copper thallium gallium selenide Cu2TlGaSe4 [I-42m, No. 121] | N12 | ΔH_f -0.3 eV per atom
titanium selenide TiSe2 [P6_3mc, No. 186], -1.6% equibiaxial strain in (0001) | HSE06+D3(BJ) (remark: without LO-TO splitting) | highest phonon wavenumber at q = 0 (without LO–TO splitting) 364 cm⁻¹
ZrTiS6 [Pm], +5.4% shear strain between [010] and [001] | rVV10 | min. optical phonon freq. at Γ (imag. as negative) 46.92 cm⁻¹
calcium copper zinc phosphide Ca3Cu2Zn2P4 [P-3m1, No. 164] | PET-MAD-S 1.6 (machine-learned potential) | mean atomic volume 19 Å^3/atom [experiment: volume 18.71 Å³/atom (diffraction)]
Sr-Ca-Ag-Ga compound SrCaAg2Ga2 [P-3m1, No. 164] | HSE12s+SOC | density of states within about 0.2 eV of the Fermi energy 0.542 states/eV per atom
Bi2Ti4O11 [C2/m] | vdW-DF3-opt2 | calculated electronic band gap 2.2 eV [experiment: Bi2Ti4O11 (monoclinic, C2/c): optical gap 3.24 eV (powder, UV-Vis diffuse reflectance)]
InCd2KTeSe3 [Cm, No. 8] | DFT-PBEsol | hole effective mass m_h* harmonically averaged over directions 0.286 mₑ | Hill-averaged shear modulus G_H 8.14 GPa | isotropic Young's modulus in the Voigt–Reuss–Hill (VRH) scheme 21.46 GPa | highest Γ-point phonon frequency of the simulation cell 203.9 cm⁻¹ | Hill-averaged Poisson ratio 0.318 | polycrystalline longitudinal elastic wave velocity v_l 2.489 km/s
niobium sulfide NbS2 [P6_3/mmc, No. 194] | vdW-DF3-opt1 | density of states within about 0.4 eV of the Fermi energy 0.596 states/eV per atom
Cu3Au-type Ir3V, 6 GPa | DFT-HSE06 | min. optical phonon freq. at Γ (imag. as negative) 127.9 cm⁻¹
rubidium cadmium phosphide RbCdP [P-6m2, No. 187] | DFT-HSE06 | calculated electronic band gap 0.8 eV
Nb-W-Mo compound NbWMo4 [Cmm2, No. 35] | DFT-r2SCAN | lattice parameter a 3.171 Å | b lattice parameter 4.496 Å | lattice parameter c 13.49 Å | crystal density 11.41 g/cc | avg. NN distance r_NN 2.722 Å
Te [P3121], +1.5% shear strain between [0001] and [1-100] | DFT-HSE06 (remark: without LO-TO splitting) | highest phonon wavenumber at q = 0 (without LO–TO splitting) 158 cm⁻¹ [experiment: unstrained Te (trigonal, P3121): highest zone-centre phonon 140 cm⁻¹ (300 K, Raman scattering)]